Computed values

According to TM, In2CuO4 (space group I4/mmm) has a density of states within about 0.2 eV of the Fermi level of 0.205 states/eV per atom.

According to HISS, PbGe3C2 (space group P3m1) (at 5 GPa) (remark: doubtful) has a density of states within about 0.2 eV of the Fermi level of 0.080 states/eV per atom.

According to HISS, PtGe₂ (space group Pnnm, #58) has a density of states within about 0.2 eV of the Fermi level of 0.256 states/eV per atom.

According to MVS, PbSi₇ (space group Cmm2, #35) has a density of states within about 0.2 eV of the Fermi level of 0.029 states/eV per atom.

According to optB88-vdW, Pt₅Au (space group P4/mmm, #123) (under biaxial strain of +2.4% in the (001) plane) has a density of states within about 0.2 eV of the Fermi level of 1.523 states/eV per atom and a mean in-plane stress, positive in tension of 2.460 GPa.

According to HSE12+SOC, HfTi₂C₂N (space group P3m1, #156) has a density of states within about 0.2 eV of the Fermi level of 0.147 states/eV per atom.

At the HISS level, Ta3NbCr2 (space group P4/mmm) shows a density of states within about 0.2 eV of the Fermi level of 0.698 states/eV per atom.

According to r2SCAN+D3(BJ), BaAgO2 (space group Cmcm) has a density of states within about 0.2 eV of the Fermi level of 0.735 states/eV per atom.

At the SCAN+rVV10 level, AgGaSSe (space group C2/m, #12) shows a density of states within about 0.2 eV of the Fermi level of 0.593 states/eV per atom.

At the r2SCAN+D3(BJ) level, 3R-TaSe₂ (space group R3m, #160) shows a density of states within about 0.2 eV of the Fermi level of 0.764 states/eV per atom and a mean Fermi velocity of 2.741 10⁵ m/s.

According to r²SCAN, Zr₄PtGa (space group I422, #97) has a density of states within about 0.2 eV of the Fermi level of 0.968 states/eV per atom, a Drude plasma energy (mean over directions) of 2.738 eV, a Drude plasma energy (in the basal plane) of 1.881 eV, a Drude plasma energy (along c) of 3.925 eV, a resistivity times mean free path, ρλ (mean over directions) of 19.69 10⁻¹⁶ Ω m² and a resistivity times mean free path, ρλ (in the basal plane) of 31.42 10⁻¹⁶ Ω m².

At the LDA+SOC level, Co₂B (space group I4/mcm, #140) shows a density of states within about 0.2 eV of the Fermi level of 1.133 states/eV per atom, a largest spin moment on one atom of 0.850 μB and a largest orbital moment on one atom, in size of 0.033 μB. As measured, it has an ordered moment of 0.81 μB (single crystal, for Co, magnetometry).